strontium magnesium arsenide (SrMg5As4) (space group P-3m1, No. 164) by r2SCAN+rVV10 -> mean electron mass 0.40 m_e
Pd3Si (space group Pm-3m) by PBEsol -> density of states within about 0.2 eV of the Fermi level 0.294 states/eV per atom, mean Fermi velocity 2.354 10⁵ m/s, shear modulus (Hill average) 74.99 GPa, Young's modulus (Hill average) 200.6 GPa, elastic constant C11 277.4 GPa, elastic constant C12 170.4 GPa
intermetallic Cr2WRh9 (space group P-3m1, No. 164) by r2SCAN -> energy of formation -0.19 eV/atom
intermetallic Ni3Au2Bi (space group P-6m2, No. 187) by HISS -> volume 16.5 Å³/atom
intermetallic RhNi2AgAl4 (space group P4/mmm, No. 123) by SevenNet-0 (machine-learned potential) -> bulk modulus 141 GPa
Ga4Al2As3P3 (space group P3m1, No. 156) by PBEsol -> elastic constant C13 34.75 GPa, elastic constant C33 169.3 GPa, elastic constant C44 36.14 GPa, Poisson's ratio (Hill average) 0.256, Vickers hardness (empirical estimate) 6.795 GPa, longitudinal speed of sound in a polycrystal 5.713 km/s
Rb2AuBi (space group Cmcm) by PBEsol -> lowest optical phonon at the zone centre (negative if imaginary) 22.79 cm⁻¹
Nb3VFe4Sb4 (space group P-43m) by PBEsol -> volume 16.7 Å³/atom
L12 TiPt3 (space group Pm-3m), at 12 GPa by r2SCAN -> volume 14.4 Å³/atom; vs observed: TiPt3 (Pm-3m) at ambient pressure: volume = 14.80 Å³/atom (diffraction)
Ca4Si2Se7S (space group Pm, No. 6), +1.6% (100) biaxial strain, out-of-plane dimension fixed by r2SCAN -> mean distance to the nearest neighbour 2.426 Å, shortest distance from Se to its first shell of neighbours 2.272 Å, longest distance from Se to its first shell of neighbours 2.294 Å
CaAl2O4 (space group P6322) by r2SCAN (remark: doubtful) -> hole mass (harmonic mean over directions) 2.081 m_e
ZrTi5N6 (space group P-3m1) by rVV10 (remark: doubtful: it includes the strain energy of another functional's geometry) -> energy of formation -1.75 eV/atom
Ti2CrN (space group P-3m1) by HSE06 -> energy of formation -0.84 eV/atom
intermetallic Ba2Al3Sn (space group Pmm2, No. 25), keeping the Ba2Ga3Sn lattice by vdW-DF-C09 -> density of states within about 0.2 eV of the Fermi level 0.580 states/eV per atom
intermetallic ZrTiW4 (space group F-43m, No. 216) by r2SCAN -> electron-phonon coupling constant λ 0.213, electrons' mean free path at 300 K 16.49 nm
calcium cadmium silicide (Ca2CdSi) (space group Fm-3m, No. 225) by PET-OMAD-S (machine-learned potential) -> bulk modulus 42 GPa
intermetallic Fe4Sn3 (space group I4/mmm, No. 139) by PET-OMat-S (machine-learned potential) (remark: without LO-TO splitting) -> top optical phonon 223 cm-1
Ta2CrMn2Co (space group C2/m) by r2SCAN+rVV10 -> density of states within about 0.2 eV of the Fermi level 1.203 states/eV per atom
lanthanum palladium zinc germanide (LaPdZnGe2) (space group I-4m2, No. 119) by OFR2 -> volume 18.9 Å³/atom
Li2AgAsS4 (space group I-42m, No. 121) by AFQMC -> cohesive energy 3.371 eV/atom
bismuth bromide (BiBr3) (space group C2/m, No. 12) by evGW0@r2SCAN -> calculated smallest direct gap 4.208 eV
YTiNO2 (space group I212121, No. 24) by PBEsol -> mean electronic relative permittivity 8.076, long-wavelength refractive index (mean over directions) 2.842
lanthanum disilicate (La2Si2O7) (space group C2/m, No. 12) by HSE06 -> volume 14.7 Å³/atom; vs observed: La2Si2O7 (P-1): volume = 13.17 Å³/atom (diffraction)
lanthanum nickel ruthenium germanide (LaNiRuGe2) (space group I-4m2, No. 119) by TM -> density of states within about 0.2 eV of the Fermi level 0.527 states/eV per atom
intermetallic MoAg2Cu (space group I4/mmm, No. 139), keeping the MoRh2Cu lattice by r2SCAN-L -> density of states within about 0.2 eV of the Fermi level 0.924 states/eV per atom, mean Fermi velocity 2.351 10⁵ m/s
gallium aluminum arsenide (Ga2Al3As5) (space group R3m, No. 160) by SG4 -> energy of formation -0.32 eV/atom
titanium tantalum silicide (TiTaSi2) (space group Immm, No. 71) by PBEsol -> density of states within about 0.2 eV of the Fermi level 0.466 states/eV per atom, mean Fermi velocity 5.682 10⁵ m/s, shear modulus (Hill average) 79.95 GPa, Young's modulus (Hill average) 206.7 GPa, Drude plasma energy (mean over directions) 5.630 eV, resistivity times mean free path, ρλ (mean over directions) 10.56 10⁻¹⁶ Ω m²
SrGe2Br6 (space group C2/m) by DD-RSH-CAM -> calculated smallest direct gap 4.186 eV
B3PAsSb (space group P3m1, No. 156), +1.6% axial strain in the [0001] direction by HSE06 -> calculated smallest direct gap 2.320 eV
intermetallic Mg9InAl2 (space group P4/mmm, No. 123) by SevenNet-0 (machine-learned potential) -> shear modulus (Hill average) 8.69 GPa, Young's modulus (Hill average) 24.37 GPa, elastic constant C11 56.74 GPa, elastic constant C12 33.50 GPa, elastic constant C13 33.84 GPa, elastic constant C33 54.45 GPa
BaCaZn2Pb2 (space group P-3m1) by PBEsol -> lowest optical phonon at the zone centre (negative if imaginary) 45.92 cm⁻¹
titanium ditelluride (TiTe2) (space group P63mc, No. 186) by r2SCAN (remark: doubtful: it includes the strain energy of another functional's geometry) -> energy of formation -0.82 eV/atom; vs observed: TiTe2 (P-3m1): formation enthalpy = -50.9 kcal/mol